Simulation summary

Ga5PAs4 (I-4) | DFT-LDA | average electron effective mass: 0.05 m_e
B2 MoW (Pm-3m) | GGA-PBEsol (remark: doubtful) | avg. Fermi velocity vF: 5.729 10⁵ m/s
LiCaGaAs2 (P3m1), (0001)-plane biaxial strain: -3.6% | GGA-PBEsol | theoretical bandgap: 0.00 eV
Li8S (Immm) | rev-vdW-DF2 (remark: doubtful: it includes the strain energy of another functional's geometry) | E_form: -0.37 eV/atom
ordered MgS0.875Se0.125 (P3m1), +1% uniaxial strain parallel to [0001] | GGA-PBEsol | average electron effective mass: 0.24 m_e
ordered Cd0.8Hg0.2S (P6_3mc) | PET-OMAD-S (machine-learned potential) | E_form: -0.54 eV/atom
CuCrSi2O6 (C222) | PBE+U | E_form: -2.44 eV/atom
Zr2NiSi4 (Cmcm) | GGA-PBE | lattice parameter a: 3.698 angstrom | cell length b: 32.71 angstrom | unit cell dimension c: 3.685 angstrom
Sr2SnTiO6 (Fm-3m) | AM05 | E_form: -2.76 eV/atom
Sn2C3 (R3m) | rev-vdW-DF2 | average volume per atom: 14.4 A^3/atom
LaYAl2O6 (I-42m), -3.6% biaxial strain in the (001) plane | MACE-MPA-0 (machine-learned potential) | energy relative to the unstrained structure: 31.49 meV per atom | mean in-plane stress (negative in compression): -13.85 GPa
Mg2AsCl (R3m), (0001)-plane biaxial strain: +3% | LAK | average volume per atom: 27.6 A^3/atom
TiTaNbCo9 (P4mm), (001)-plane biaxial strain: +1.6% | GGA-PBE | DOS within ~0.4 eV of EF: 1.139 states/eV per atom
Ba2Zr2Se3Te3 (Amm2) | r²SCAN (remark: doubtful: it includes the strain energy of another functional's geometry) | E_form: -1.60 eV/atom
NbW2Mo2 (Fmm2), +1.5% biaxial strain in the (001) plane | MACE-MPA-0 (machine-learned potential) | energy relative to the unstrained structure: 10.04 meV per atom | mean in-plane stress (negative in compression): 6.362 GPa
YB3O6 (Ibam), (100)-plane biaxial strain: -1.2% | r²SCAN | longest center-to-vertex distance in the B coordination polyhedron: 1.458 angstrom | ε⊥ (normal to the (100) plane): 0.832 %
SnCS4 (C2/m) | GGA-PBE | average volume per atom: 27.3 A^3/atom
Ti4CN3 (Cmmm), (100)-plane biaxial strain: -1% | GGA-PBE | longest center-to-vertex distance in the C coordination polyhedron: 2.118 angstrom | ε⊥ (normal to the (100) plane): 0.570 %
Ta3NbO10 (Pm) | DFT-LDA | theoretical direct band gap: 2.859 eV
Au4Zn (R-3m), +2.4% biaxial strain in the (0001) plane | MACE-MPA-0 (machine-learned potential) | energy relative to the unstrained structure: 6.115 meV per atom | mean in-plane stress (negative in compression): 2.165 GPa
Mo3Mn3Pt2 (P-6m2) | PET-MAD-S 1.6 (machine-learned potential) | average volume per atom: 13.8 A^3/atom
Ba2TiSnO6 (P4/mmm), (001)-plane biaxial strain: -1.5% | GGA-PBEsol | theoretical bandgap: 1.85 eV
Cs2AgGaCl6 (P-3m1), +2.4% uniaxial strain along [0001] | HSE06@PBE | theoretical direct band gap: 3.947 eV
B1 KI, -1% uniaxial strain parallel to [110] | GGA-PBEsol | average volume per atom: 43.0 A^3/atom [experimental value: unstrained KI (Fm-3m): volume 44.09 Å³/atom (diffraction)]
Ti2NiAl3 (Pmm2) | MACE-MPA-0 (machine-learned potential) | wavenumber of the lowest-lying optical phonon at the Brillouin zone centre (negative if imaginary): 86.79 cm^-1
ZnSiN2 (P2_1/c), (001) biaxial strain, ε∥ = -1.5%, ε⊥ = 0 | GGA-PBE (remark: doubtful) | hole effective mass (harmonic mean over directions): 1.899 m_e
In2CuSn (C2/m) | GGA-PBEsol | DOS within ~0.2 eV of EF: 0.389 states/eV per atom | avg. Fermi velocity vF: 11.11 10⁵ m/s
vysotskite (PdS) (P4_2/m), under 3 GPa pressure | GGA-PBEsol | average volume per atom: 16.6 A^3/atom [experimental value: PdS (P42/m) at ambient pressure: volume 17.07 Å³/atom (diffraction)]
B2 ScCu | GGA-PBEsol | D_calc: 5.436 g/cm³ | average nearest-neighbor distance ⟨dNN⟩: 2.782 angstrom | lattice parameter a: 3.212 angstrom | mean bond length between the Cu site and its 8 nearest neighbours: 2.782 angstrom [experimental value: a = 3.257 Å (experimental lattice constant quoted from earlier work)]
InGa3AlN5 (Cm), +3% uniaxial strain parallel to [100] | SevenNet-l3i5+D3(BJ) (machine-learned potential) | average volume per atom: 12.2 A^3/atom
Bi2WO6 (Cmce) | rev-vdW-DF2 | theoretical direct band gap: 0.872 eV
BaSe (Fm-3m), with the lattice vectors of BaS | r²SCAN | Hill-averaged Poisson ratio: 0.302 | longitudinal acoustic velocity (polycrystalline average): 4.213 km/s | transverse sound velocity vt of the polycrystalline aggregate: 2.245 km/s | elastic Debye temperature θD: 231.5 K